When TiV3Rh4 (space group I4/mmm) is calculated with GGA-PBEsol, the volume is 14 Å³ per atom. We ran r²SCAN+D3(BJ) on MoWVSnS8 (space group Cm) and found that its volume is 19 Å³ per atom. When Cs2NbI6 (space group Fm-3m) is calculated with GGA-PBEsol, the volume is 41 Å³ per atom. We ran GGA-PBEsol on manganese aluminum (space group Pm-3m) and found that its volume is 12 Å³ per atom. When ScNb2B6 (space group P6/mmm) is calculated with GGA-PBEsol, the volume is 9 Å³ per atom. When RhPS (space group P213) is calculated with MACE-MPA-0+D3(BJ) (machine-learned potential), the volume is 15 Å³ per atom. When FeCo3Ni8 (space group P-31m) is calculated with GGA-PBEsol, the volume is 10 Å³ per atom. When BiAlO3 (space group Pcca) is calculated with r²SCAN+D4, the volume is 13 Å³ per atom. We ran GGA-PBEsol on Ta5Nb3Ru (space group Imm2) and found that its volume is 17 Å³ per atom. We ran GGA-PBEsol on Sc2O (space group P-3m1) and found that its volume is 15 Å³ per atom. We ran GGA-PBEsol on La3Co2Si2N3 (space group I4/mmm) and found that its volume is 15 Å³ per atom. When Ti3Rh4Pd (space group P4/mmm) is calculated with PET-OMat-S (machine-learned potential), the volume is 15 Å³ per atom. When B19 VPt is calculated with SevenNet-0 (machine-learned potential), the volume is 14 Å³ per atom. In the lab, VPt (P4/mmm) shows a volume of 14.08 Å³/atom (diffraction). We ran r²SCAN on Pt6Ni5P (space group Immm) and found that its volume is 13 Å³ per atom. We ran DFT-LDA on SrPdO3 (space group Cmcm) and found that its volume is 12 Å³ per atom. We ran r²SCAN+D3(BJ)-ATM on RbScTe2 (space group R-3m) and found that its volume is 34 Å³ per atom. When In6AsP5 (space group P31m) is calculated with r²SCAN, the volume is 26 Å³ per atom. We ran rev-vdW-DF2 on Ga5BN6 (space group P-62m) and found that its volume is 13 Å³ per atom. When MnCo2Ge (space group I4/mmm) is calculated with SevenNet-0 (machine-learned potential), the volume is 12 Å³ per atom. We ran GGA-PBEsol on Tl4Cr2F2I3Cl3 (space group C2) and found that its volume is 27 Å³ per atom. When Rb2CuCl2Br2 (space group Cmce) is calculated with GGA-PBEsol, the volume is 29 Å³ per atom. When Rb2CuCl2Br2 (Cmce) is measured, the volume is 30.52 Å³/atom (diffraction). We ran GGA-PBEsol on CdZn2HgSe4 (space group I-4) and found that its volume is 25 Å³ per atom. When CaPtGeSi2 (space group I4mm) is calculated with GGA-PBEsol, the volume is 18 Å³ per atom. When Rb3RhH6 (space group Fm-3m) is calculated with GGA-PBEsol, the volume is 16 Å³ per atom.